Simulation summary

MgZnO2 (space group #8), +2.4% uniaxial strain along [010], other dimensions held / DFT-r2SCAN / calculated bandgap energy: 2.35 eV [measured: MgZnO2 (alloy, P63mc): band gap 4.5 eV (film)]
CdZn2S3 (space group P3m1), on the lattice of MgZn2S3 / DFT-PBEsol / calculated bandgap energy: 1.52 eV
KLaSn2O6 (space group #38) / DFT-r2SCAN / calculated bandgap energy: 1.82 eV
CdZnSeTe (space group P3m1), +1.5% biaxial strain in the (10-10) plane / DFT-HSE06 / calculated bandgap energy: 1.39 eV